DFT results

compound; symmetry; theory; volume [Å3/atom]; lab value
rhombohedral RbIO3; R3m; HSE; 19.3; RbIO3 (Pm-3m): volume = 18.47 Å³/atom (diffraction)
hexagonal Ca3Ag2ZnPb3; P-6m2; r²SCAN; 26.0; -
cubic RaZrO3; Pm-3m; r²SCAN; 15.3; -
tetragonal SrRu2P2; I4/mmm; r²SCAN; 18.4; -
orthorhombic HfPtGe; Pnma; r²SCAN; 16.8; -
tetragonal TiMoAl6; P4/mmm; r²SCAN; 15.1; -
Sc2Cr3O12; P213; r²SCAN; 17.4; -
monoclinic InTeCl; C2/m; r2SCAN+rVV10; 30.1; -
cubic Li2InAl; F-43m; r²SCAN; 17.7; -
Tl2PtI6; Fm-3m; r²SCAN; 38.3; -
I-Cu2WSe4; -; rev-vdW-DF2; 23.7; -
tetragonal LuCo4B4; P42/n; r²SCAN; 9.8; -